First-principles data

Q: What does PET-OMat-S (machine-learned potential) give for SrLa2Cu (P4mm)?
A: The volume per atom is 33 A^3/atom.

Task: estimate the r2SCAN meta-GGA result for Mg3La3Sc3CdIn2 (Imm2).
Answer: volume per atom 27 A^3/atom

Task: estimate the BEEF-vdW result for Sc₂RuIr (P4/mmm).
Answer: volume per atom 17 A^3/atom

Q: What does mBEEF give for LuZnGa₂ (P4/mmm)?
A: The volume per atom is 18 A^3/atom.

Q: What does r2SCAN+rVV10 give for CaZr₂Ru₂ (I4/mmm)?
A: The volume per atom is 22 A^3/atom.

Q: What does EAM (force field) give for Ta₅Ag (P2/m)?
A: The volume per atom is 18 A^3/atom.

Task: estimate the HISS result for Sn₅GeSi₃C (Cm).
Answer: volume per atom 24 A^3/atom

Q: What does r2SCAN meta-GGA give for BiAlF₆ (R3̄)?
A: The volume per atom is 14 A^3/atom.

Experimentally, SrSi (Cmcm) has a volume of 27.64 Å³/atom (diffraction).
Task: estimate the MACE-MPA-0 (machine-learned potential) result for strontium monosilicide (SrSi) (R3̄m).
Answer: volume per atom 31 A^3/atom

Q: What does DFT (PBEsol) give for CuGaW₂O₆ (R3) (biaxially strained by -0.8% in the (0001) plane)?
A: The volume per atom is 10 A^3/atom.

Q: What does DFT (PBEsol) give for In₆PAs₅ (C222)?
A: The volume per atom is 28 A^3/atom.

Task: estimate the DFT (PBEsol) result for Nb₆CN₂ (P312).
Answer: volume per atom 13 A^3/atom

Task: estimate the PET-MAD-S 1.6 (machine-learned potential) result for FrRb₂Ag₃Bi₂ (R3̄m).
Answer: volume per atom 37 A^3/atom

As measured, Pt3Mg (P4/mmm) has a volume of 14.00 Å³/atom (diffraction).
Task: estimate the DFT (PBEsol) result for Pt₃Mg (Cmmm).
Answer: volume per atom 15 A^3/atom

Task: estimate the SevenNet-0 (machine-learned potential) result for NiPtAs₂ (P3̄m1).
Answer: volume per atom 16 A^3/atom

Experimentally, WSCl4 (P-1) at ambient pressure has a volume of 26.27 Å³/atom (diffraction).
Q: What does rVV10 give for tungsten sulfide tetrachloride (WSCl₄) (P1̄) (P = 0.5 GPa)?
A: The volume per atom is 25 A^3/atom.